Simulation summary

| crystal | space group | case | method | computed band gap [eV] | expt. |
|---|---|---|---|---|---|
| WZrS3Se | - | sheet | PBE | 0.0 | - |
| ordered Al₀.₅In₀.₅P | P4̄m2, no. 115 | - | GLLB-SC | 2.7 | Al0.5In0.5P (zincblende random alloy, F-43m): smallest direct gap 2.6 eV (film, low-temperature optical absorption) |